With MACE-MPA-0 (machine-learned potential), we obtain for In1 N1 Ti3 [Pm-3m] (under uniaxial strain of +3% in the [001] direction) a volume per atom of 15.1 Å3/atom.

With PBEsol0, we obtain for Ge3 Pb1 Si3 Sn1 [Pm] ((001) plane strained biaxially by -1.6%) a volume per atom of 23.6 Å3/atom.

With DFT-r2SCAN, we obtain for Au1 Ba2 Cu1 [P63/mmc] (under uniaxial strain of -0.75% in the [1-100] direction) a volume per atom of 38.2 Å3/atom.

Calculations on Al3 Rh1 Ru2 [Cmmm] with HISS+SOC yield a volume per atom of 13.0 Å3/atom.

With DFT-PBEsol, we obtain for Cd1 Hg1 Te3 Zn1 [Imm2] a volume per atom of 32.1 Å3/atom.

With DFT-PBEsol, we obtain for chromium tetraboride (CrB4) [Immm] ((001) plane strained biaxially by +0.8%) a volume per atom of 7.4 Å3/atom. When unstrained CrB4 (Immm) is measured, the volume is 7.48 Å³/atom (293 K, diffraction).

Calculations on TiNb2Si2C5 [R3m] with DFT-PBEsol yield a volume per atom of 12.3 Å3/atom.

Calculations on Au1 Zn2 Zr3 [P4/mmm] with MACE-MPA-0 (machine-learned potential) yield a volume per atom of 19.2 Å3/atom.